Simulation summary

Calculations on S5 Se5 Sn2 Ti3 (space group P3m1) (at 6 GPa) with rVV10 (remark: without LO-TO splitting) yield a top optical phonon of 351 cm⁻¹.

With DFT-HSE06, we obtain for yttrium rhodium silicide (YRhSi) (space group P4/nmm) (remark: without LO-TO splitting) a top optical phonon of 348 cm⁻¹.

With DFT-HSE06, we obtain for Ge1 O4 Rh1 (space group Cmmm) (+2% axial strain along [010] at fixed cross-section) (remark: without LO-TO splitting) a top optical phonon of 799 cm⁻¹.

With MACE-MPA-0 (machine-learned potential), we obtain for W2Ni intermetallic (space group I4/mcm) (remark: without LO-TO splitting) a top optical phonon of 255 cm⁻¹.

Calculations on Ge4 S2 Se1 Te1 (space group Cm) with DFT-PBEsol (remark: without LO-TO splitting) yield a top optical phonon of 235 cm⁻¹.

With DFT-HSE06, we obtain for SrAg2Ga intermetallic (space group R-3m) (remark: without LO-TO splitting) a top optical phonon of 164 cm⁻¹.

Calculations on calcium indium oxide (CaIn2O4) (space group P21/m) with DFT-r2SCAN (remark: without LO-TO splitting) yield a top optical phonon of 582 cm⁻¹.

With DFT-HSE06, we obtain for Br1 S4 Sb2 Sc1 (space group C2/m) (remark: without LO-TO splitting) a top optical phonon of 322 cm⁻¹.

With DFT-HSE06, we obtain for copper germanide (Cu5Ge) (space group R32) ((0001) plane strained biaxially by +2.4%, remaining dimensions unchanged) (remark: without LO-TO splitting) a top optical phonon of 211 cm⁻¹.

Calculations on gallium tantalum oxide (GaTaO4) (space group F-43m) (with the lattice vectors of GaVO4) with r2SCAN+D3(BJ) (remark: without LO-TO splitting) yield a top optical phonon of 1250 cm⁻¹.

Calculations on sodium indium gallium bromide (NaIn2GaBr4) (space group P2/m) with DFT-PBEsol (remark: without LO-TO splitting) yield a top optical phonon of 137 cm⁻¹.

Calculations on Cd4 Hg1 Se2 Te3 (space group Imm2) with PET-OMat-S (machine-learned potential) (remark: without LO-TO splitting) yield a top optical phonon of 164 cm⁻¹.

With DFT-PBEsol, we obtain for Ge7 Si3 Sn2 (space group P3m1) (under +1.5% shear between [1-100] and [11-20]) (remark: without LO-TO splitting) a top optical phonon of 438 cm⁻¹.

With DFT-PBEsol, we obtain for Cu2ZnSiS2Se2 (space group Fmm2) (-3% biaxial strain in the (001) plane) (remark: without LO-TO splitting) a top optical phonon of 473 cm⁻¹.

With DFT-PBEsol, we obtain for Ti2AgCu intermetallic (space group P4mm) (remark: without LO-TO splitting) a top optical phonon of 304 cm⁻¹.

With HSE06+D3(BJ), we obtain for La2GaAl (space group R3m) (remark: without LO-TO splitting) a top optical phonon of 315 cm⁻¹.

With PET-OMat-S (machine-learned potential), we obtain for Bi1 K2 Mg2 Sb1 (space group P4mm) (remark: without LO-TO splitting) a top optical phonon of 245 cm⁻¹.

Calculations on indium silver tin antimonide (In2Ag2SnSb) (space group P4mm) with MACE-MPA-0 (machine-learned potential) (remark: without LO-TO splitting) yield a top optical phonon of 117 cm⁻¹.

With DFT-HSE06, we obtain for Zr4TiGa intermetallic (space group P4/mmm) (remark: without LO-TO splitting) a top optical phonon of 219 cm⁻¹.

With MACE-MPA-0 (machine-learned potential), we obtain for Cd1 O6 Se1 Zr1 (space group P312) (with the lattice vectors of CdTiSeO6) (remark: without LO-TO splitting) a top optical phonon of 689 cm⁻¹.

Calculations on Ge3Si11 (space group R3m) with DFT-r2SCAN (remark: without LO-TO splitting) yield a top optical phonon of 504 cm⁻¹.

Calculations on Hf3TiSe5Te3 (space group P3m1) (at 8 GPa) with r2SCAN+rVV10 (remark: without LO-TO splitting) yield a top optical phonon of 311 cm⁻¹.

Calculations on C1 Ge2 Si3 (space group I-4m2) with DFT-r2SCAN (remark: without LO-TO splitting) yield a top optical phonon of 588 cm⁻¹.

Calculations on As2 Ga7 P5 (space group R3m) (with the lattice vectors of Al7P5As2) with DFT-PBEsol (remark: without LO-TO splitting) yield a top optical phonon of 374 cm⁻¹.

Calculations on niobium oxide (NbO) (space group R-3m) with DFT-r2SCAN (remark: without LO-TO splitting) yield a top optical phonon of 409 cm⁻¹.

With SevenNet-l3i5 (machine-learned potential), we obtain for Li2 Se3 Si1 (space group Imm2) (remark: without LO-TO splitting) a top optical phonon of 463 cm⁻¹.

Calculations on B2 O3 S3 Sr1 Zr1 (space group P1) with MACE-MPA-0 (machine-learned potential) (remark: without LO-TO splitting) yield a top optical phonon of 1177 cm⁻¹.

Experimentally, CdO (rocksalt, Fm-3m) has a highest zone-centre phonon of 262 cm⁻¹ (infrared measurements). With DFT-r2SCAN, we obtain for cadmium oxide (CdO) (space group P63/mmc) (remark: without LO-TO splitting) a top optical phonon of 386 cm⁻¹.

Calculations on Mg4 Se3 Te1 (space group Cm) (+1% axial strain along [010] at fixed cross-section) with DFT-r2SCAN (remark: without LO-TO splitting) yield a top optical phonon of 305 cm⁻¹.

Calculations on LaPdAgGa2 intermetallic (space group I-4m2) with DFT-HSE06 (remark: doubtful: it relaxed to a cell whose proportions differ from the given one's by over 8%; without LO-TO splitting) yield a top optical phonon of 215 cm⁻¹.

In the lab, ZnTe (zinc blende, F-43m) shows a highest zone-centre phonon of 177 cm⁻¹ (single crystal, 300 K, off-resonance Raman). Calculations on ZnTe (space group R3m) with DFT-PBEsol (remark: without LO-TO splitting) yield a top optical phonon of 201 cm⁻¹.

With PET-MAD-S 1.6 (machine-learned potential), we obtain for Al1 B1 Cu2 Se4 (space group I-4) ([001] axis strained uniaxially by -1.5%) (remark: without LO-TO splitting) a top optical phonon of 528 cm⁻¹.